Crystal	Symmetry	Theory	Remark	Result	measured
Ag4TeO5	C2/c	HSE06	-	calculated direct gap Eg^dir 1.00 eV	-
Sc3InO6	R3	HSE06	-	calculated direct gap Eg^dir 5.67 eV	-
SmAsO4	I41/a	HSE06	4f levels left out	calculated direct gap Eg^dir 6.17 eV	-
AgMg4Ti5O16	P1	HSE06	-	calculated direct gap Eg^dir 1.71 eV	-
wurtsalt ZnZrN2	P3m1	HSE06	-	calculated direct gap Eg^dir 3.94 eV	-
Mg6Se5S	C2/m	HSE06	-	calculated direct gap Eg^dir 2.88 eV; volumetric mass density 3.98 g/cc; formation energy with respect to competing phases 20 meV per atom	-
Ag2BeSnSe4	I-4	HSE06	-	calculated direct gap Eg^dir 1.43 eV; calculated Eg^SOC 1.37 eV	-
Li2MnI6	R-3	HSE06	-	calculated direct gap Eg^dir 0.72 eV	-
MgIn2GeN4	Pc	HSE06+D3	-	calculated direct gap Eg^dir 2.31 eV; calculated Eg^SOC 2.30 eV; volumetric mass density 6.06 g/cc; formation energy with respect to competing phases 15 meV per atom	-
AgGa2AsSe2	I-4m2	HSE06	-	calculated direct gap Eg^dir 0.87 eV; calculated Eg^SOC 0.78 eV	-
Ga2GeTe	I-42d	HSE06	-	calculated direct gap Eg^dir 1.13 eV; calculated Eg^SOC 0.95 eV	-
orthorhombic magnesium tin nitride	-	HSE06	-	calculated direct gap Eg^dir 2.27 eV; calculated Eg^SOC 2.27 eV	MgSnN2 (alloy, Fm-3m): band gap = 2.3 eV
Y3GaO6	R-3	HSE06	-	calculated direct gap Eg^dir 6.16 eV	Y3GaO6 (Cmc21): band gap = 5.49 eV (powder, UV-visible absorption)
YAs15O24	Pm	HSE06	-	calculated direct gap Eg^dir 3.48 eV	-
BaSr4Au2O8	I4/mmm	HSE06	-	calculated direct gap Eg^dir 3.02 eV	-
orthorhombic SmInO3	-	HSE06	4f levels left out	calculated direct gap Eg^dir 4.25 eV; calculated Eg^SOC 4.24 eV	optical gap = 4.12 eV (powder, diffuse reflectance), band gap = 4.12 eV (orthorhombic perovskite, ceramic, diffuse reflectance spectroscopy)
kononovite (NaMg(SO4)F)	-	HSE06	-	calculated direct gap Eg^dir 7.88 eV	-
Cu2ZnSiTe4	I-4	HSE06	-	calculated direct gap Eg^dir 1.47 eV	Cu2ZnSiTe4 (tetragonal, I-42m): band gap = 1.47 eV
monoclinic hafnium molybdate	C2/c	HSE06	-	calculated direct gap Eg^dir 4.46 eV	-
Ba4Cu2Sc2O9	Fmmm	r2SCAN	-	calculated direct gap Eg^dir 0.88 eV	-
cubic potassium tantalum oxide	-	HSE06	-	calculated direct gap Eg^dir 4.23 eV; calculated Eg^SOC 3.44 eV	smallest direct gap = 4.35 eV (single crystal, spectroscopic ellipsometry), band gap = 3.5 eV (perovskite, approximate)
PN9S	P21/c	HSE06	-	calculated direct gap Eg^dir 4.42 eV	-
SiTeS	P21/c	HSE06	-	calculated direct gap Eg^dir 2.75 eV; calculated Eg^SOC 2.64 eV	-
AgAlCr4Se8	F-43m	HSE06	-	calculated direct gap Eg^dir 1.41 eV	-
Cu2HgGeTeS3	Cm	HSE06	-	calculated direct gap Eg^dir 0.88 eV	-
Ba2TiSi2O8	P4bm	HSE06	-	calculated direct gap Eg^dir 5.93 eV; calculated Eg^SOC 5.85 eV	-
SrSI	C2/m	r2SCAN+rVV10	-	calculated direct gap Eg^dir 2.95 eV	-
boron subarsenide (B6As)	-	HSE06	-	calculated direct gap Eg^dir 3.58 eV; calculated Eg^SOC 3.40 eV	band gap = 3.2 eV; B6As (R-3m): smallest direct gap = 3.46 eV (film, room-temperature spectroscopic ellipsometry)
RaNbO2N	P4/mmm	HSE06	-	calculated direct gap Eg^dir 1.08 eV; calculated Eg^SOC 0.67 eV	-
Rh3InSnSe2	R-3m	HSE06	-	calculated direct gap Eg^dir 0.54 eV	-
LiBeP	F-43m	HSE06	-	calculated direct gap Eg^dir 3.56 eV; volumetric mass density 2.04 g/cc; formation energy with respect to competing phases 86 meV per atom	LiBeP (anti-PbFCl type, P4/nmm): density = 1.98 g/cm³
ZnBeGe2N4	I-4	HSE06	-	calculated direct gap Eg^dir 3.83 eV	-